DFT results

formula; symmetry; system; theory; remark; result; measured
trigonal zirconium chromium aluminum carbide Zr₃CrAl₂C₂; #156; manganese substituting for chromium, 1 of 4 replaced; DFT (r2SCAN); -; "lattice constant a 3.242 Å; lattice parameter c 14.08 Å; mean dopant-site bond length (CN = 3) 2.086 Å; per-atom volume change ΔV/V0 -0.291 %"; -
Fe5Al2; R-3m; neutral Al vacancy, 28-atom cell, Fe-rich; PET-OMat-S (machine-learned potential); -; energy of formation 1.7 eV; -
Ti2Nb2CN3; C2/m; (010) surface, 7.6 Å film; hybrid DFT (HSE06); -; theoretical band gap Eg 0.0 eV; -
fct CoPt; -; indium substituting for platinum, 6.25% In-doped; DFT-PBEsol; -; "density of states within about 0.4 eV of the Fermi energy 1.184 states/eV per atom; spin polarization around the Fermi energy -57.20 %; total magnetization of the cell 34.27 Bohr magnetons; highest spin moment of any atom 1.848 Bohr magnetons"; -
rhombohedral zirconium tungsten vanadium carbide Zr₂WVC₄; #160; -; PET-OMAD-S (machine-learned potential); without LO-TO splitting; top zone-centre optical mode 712 cm⁻¹; -
CaTlI3; -; Pb substituting for Tl in a sheet, 1 in 6; HSE12; -; "theoretical width of the largest electronic gap close to EF 2.185 eV; theoretical E_LUMO − E_HOMO 1.918 eV; total magnetization of the cell 1 Bohr magnetons; highest spin moment of any atom 0.460 Bohr magnetons"; -
stannite Cu₂CdGeTe₄; -; indium substituting for cadmium, 1 of 5 replaced; DFT (r2SCAN); -; "lattice constant a 6.193 Å; lattice parameter c 12.06 Å; mean dopant-site bond length (CN = 4) 2.844 Å; per-atom volume change ΔV/V0 0.910 %"; -
orthorhombic MnPt₂Ni₅ intermetallic; #47; -; DFT-PBEsol; -; "lattice constant a 3.608 Å; unit-cell parameter b 3.628 Å; lattice parameter c 7.251 Å"; -
Co3NiB4; Pm; -; DFT (r2SCAN); -; average volume per atom 8 Å³/atom; -
body-centered cubic lithium metal; -; -; AM05; -; average volume per atom 21 Å³/atom; volume 21.61 Å³/atom (293 K, diffraction)
tetragonal HfNbPd intermetallic; #129; (100)-oriented surface, d_slab = 6.8 Å; BEEF-vdW; doubtful: it includes the strain energy of another functional's geometry; surface energy 2.2 J/m2; -
MgAg2TeSe4; Imma; neutral Mg vacancy, 32-atom cell, from the pure elements; hybrid DFT (HSE06); doubtful: it includes the strain energy of another functional's geometry; energy of formation 3.6 eV; -
monoclinic cesium rubidium telluride CsRbTe₃; #9; antimony substituting for tellurium (5-fold site), 1 of 18 replaced; revPBE0; doubtful; "theoretical width of the largest electronic gap close to EF 1.497 eV; theoretical E_LUMO − E_HOMO 1.497 eV"; -
tetragonal Ru₂CoNi₂Al₅ intermetallic; #123; (110)-oriented surface, d_slab = 8.3 Å; DFT (r2SCAN); -; "density of states within about 0.2 eV of the Fermi energy 0.480 states/eV per atom; spin polarization around the Fermi energy -2.17 %; highest spin moment of any atom 1.119 Bohr magnetons"; -
trigonal ordered SnS₁.₆Se₀.₄; #164; germanium substituting for tin (site 1 of 3), 1 of 15 replaced; r2SCAN+D3(BJ); -; "lattice constant a 3.677 Å; lattice parameter c 30.03 Å; mean dopant-site bond length (CN = 6) 2.458 Å; per-atom volume change ΔV/V0 -0.883 %"; -
monoclinic ordered In₀.₇₅Al₀.₂₅As; #6; neutral arsenic-on-aluminum antisite defect (site 2 of 2), 32-site supercell, all Δμ = 0 relative to the elemental phases; DFT (r2SCAN); doubtful: it includes the strain energy of another functional's geometry; energy of formation 2.3 eV; -
rhombohedral ordered In₀.₅Al₀.₅Sb; #160; cadmium substituting for indium, biaxial ε∥ = -1% in (0001) ({111} in cubic indices), 1/7 substitution; DFT-PBEsol; -; "theoretical width of the largest electronic gap close to EF 0.392 eV; theoretical E_LUMO − E_HOMO 0.000 eV"; -
monoclinic Al₂AsN; #8; -; BLYP; -; mixing energy relative to AlN and AlAs in the P63mc structure 253.6 meV per atom; -
Ge3Si2C; P3m1; -; DFT-PBEsol; -; average volume per atom 18 Å³/atom; -
orthorhombic Y₆PdCu₅ intermetallic; #65; manganese substituting for copper (site 2 of 3), 1 of 15 replaced; DFT-PBEsol; -; energy of substitution 1.3 eV; -
hexagonal hafnium nitride; #194; -; DFT-PBEsol; -; average volume per atom 11 Å³/atom; HfN (Fm-3m): volume 11.53 Å³/atom (diffraction)
(100)-oriented tetragonal beryllium copper bromide BeCu₂Br₄ surface; #121; d_slab = 8.4 Å; hybrid DFT (HSE06); -; IP 6.9 eV; -
VPd2Cu; P4/mmm; -; DFT-PBEsol; without LO-TO splitting; top zone-centre optical mode 266 cm⁻¹; -
SrTcO3; C2/m; -; r2SCAN+rVV10; -; theoretical band gap Eg 0.6 eV; -
(112̄0)-oriented trigonal lead cadmium telluride Pb₂CdTe₃ surface; #164; d_slab = 11.1 Å; DFT (r2SCAN); -; surface energy 0.3 J/m2; -
orthorhombic ordered Mg₀.₅Zn₀.₅O; #26; neutral magnesium monovacancy (site 1 of 2), supercell of 32 atoms; DFT-PBEsol; doubtful: the moment doesn't fit the electron count, so bands are partly filled on this k-mesh; "total magnetization of the cell 1.87 Bohr magnetons; highest spin moment of any atom 0.396 Bohr magnetons"; -
CoPt5Ni6; Immm; -; DFT-PBEsol; -; "aggregate compressional wave velocity VP 5.014 km s⁻¹; speed of sound (shear waves, polycrystal) 2.594 km s⁻¹; Debye temperature from elastic wave velocities 372.6 K"; -
tetragonal RuIr₄Co₃ intermetallic; #123; -; DFT-PBEsol; without LO-TO splitting; top zone-centre optical mode 283 cm⁻¹; -
monoclinic IrCo₅ intermetallic; #8; -; DFT-PBEsol; -; min. optical phonon freq. at Γ (imag. as negative) 124.8 cm⁻¹; -
tetragonal yttrium silver germanide Y₂AgGe₂; #127; neutral interstitial nitrogen atom, supercell of 30 atoms; HISS; -; density of states within about 0.4 eV of the Fermi energy 0.281 states/eV per atom; -
rhombohedral lithium manganese chloride LiMnCl₃; #148; -; DD-RSH-CAM; -; theoretical band gap Eg 7.6 eV; -
tetragonal W₆PtNi intermetallic; #123; iron substituting for nickel, 1 of 4 replaced; DFT-PBEsol; -; "density of states within about 0.4 eV of the Fermi energy 0.832 states/eV per atom; spin polarization around the Fermi energy -3.62 %; highest spin moment of any atom 1.646 Bohr magnetons"; -